Within EV93, BaH5RhSr in Imm2 (-1.2% [100] uniaxial strain) (remark: doubtful) is found to have an electron effective mass of 0.77 mₑ. Within MS1, AgAuMg2Se4 in Cmmm (remark: doubtful: the gap is so narrow that the bands may be inverted) is found to have an electron effective mass of 0.26 mₑ. AsB2P in I-42d (-0.8% [001] uniaxial strain) was studied in r2SCAN, where its electron effective mass equals 0.29 mₑ. Within HSEsol, β-O in R-3m is found to have an electron effective mass of 2.63 mₑ. C16H20S2 in P-1 was studied in rVV10 (remark: doubtful: the cell isn't fully relaxed), where its electron effective mass equals 2.78 mₑ. Cs2HgSe2 in C2/m (+1.2% (001) biaxial strain) was studied in PBEsol, where its electron effective mass equals 0.37 mₑ. C51H33Cl3O4S4 in P1 (under 2 GPa pressure) was studied in rVV10 (remark: doubtful: the cell isn't fully relaxed), where its electron effective mass equals 4.59 mₑ. Within SCAN, Al7As8In in Pmm2 (remark: doubtful) is found to have an electron effective mass of 0.34 mₑ. Cs2La2OSe3 in P3m1 was studied in r2SCAN, where its electron effective mass equals 0.71 mₑ. Within r2SCAN, MoO6SrTe in P312 (same cell size and shape as SrMnTeO6) is found to have an electron effective mass of 2.66 mₑ. Within HSEsol, CaI4Na2 in C2/m (remark: doubtful) is found to have an electron effective mass of 0.28 mₑ. Within AM05, TeZn in P6422 is found to have an electron effective mass of 0.05 mₑ. Measurements on TeZn (F-43m) find an electron mass of 0.13 m_e. Within r2SCAN, AgSe2Y in C2/m (remark: doubtful) is found to have an electron effective mass of 0.83 mₑ. O8P2PbTi in C2/m was studied in r2SCAN+rVV10 (remark: doubtful), where its electron effective mass equals 2.14 mₑ. GeO8ScSiTa in I-4m2 was studied in r2SCAN+rVV10, where its electron effective mass equals 2.04 mₑ. Within r2SCAN, Cu2O4Zn in I41/a (remark: doubtful) is found to have an electron effective mass of 6.73 mₑ.